| Crystal | Space group | System | measured | Method | Result |
|---|---|---|---|---|---|
| Rh2CuZn3 | Cmmm, No. 65 | at the lattice parameters of Rh2AgZn3 | - | DFT-r2SCAN | average nearest-neighbour interatomic distance 2.587 Å; mean distance between the copper site and the 14 closest atoms 2.792 Å |
| InAlPSb | Pmm2, No. 25 | - | - | DFT-HSE06 | E_f -0.34 eV/atom |
| Rh3Sn | Fmmm | - | - | DFT-PBEsol | near-Fermi-level density of states (DOS, window half-width ≈ 0.4 eV) 1.085 states/eV per atom |
| YVCu2Te4 | P2/m | - | - | r²SCAN+D3(BJ)-ATM | E_f -0.65 eV/atom |
| TaNbGe | Fmmm | +2% uniaxial strain along [001] | - | SevenNet-0 (machine-learned potential) | volume per atom 17.3 Å³/atom |
| TiPdAu | I4mm, No. 107 | biaxial ε_∥ = -1.5%, (110) plane | - | vdW-DF-cx | volume per atom 15.4 Å³/atom |
| Ca4AsSeSCl | I-4m2, No. 119 | uniaxial [100] strain of -1% | - | DFT-r2SCAN | static ε_r 11.9 |
| WMo2 | P4/nmm | - | - | DFT-PBEsol | bulk resistivity at room temperature 5.9 μΩ-cm |
| delta-TaNO | - | biaxial ε_∥ = -1.5%, (001) plane | - | PET-OMAD-S (machine-learned potential) | strain energy E_s 6.189 meV/atom; mean in-plane stress σ_∥ (positive = tensile) -5.008 GPa |
| Sc3As2 | R-3m | - | Sc3As2 (Pnma): volume 20.49 Å³/atom (diffraction) | DFT-r2SCAN | volume per atom 22.8 Å³/atom |
| Pb4ZnS3Se2 | R3m, No. 160 | - | - | HSE03+SOC | calculated smallest valence-to-conduction band gap at the same k-point 1.063 eV |
| BeCd2Se3 | P3m1, No. 156 | - | - | MS0 | electron effective mass m* 0.14 mₑ |